α-cristobalite silica / non-SCC DFTB (tight binding) / volume: 14 Å³/atom [observed: volume = 14.35 Å³/atom (diffraction)]
BaCaSn2O6 (space group P4/mmm) / PBE / electron effective mass: 0.17 m_e
ordered In0.5GaAl0.5O3 (space group R3, no. 146) / HSE06@PBE / calculated smallest direct gap: 4.666 eV
ReRu3 (space group P63/mmc, no. 194), +0.75% biaxial strain parallel to (10-10) / PBE / density of states within about 0.2 eV of the Fermi level: 0.692 states/eV per atom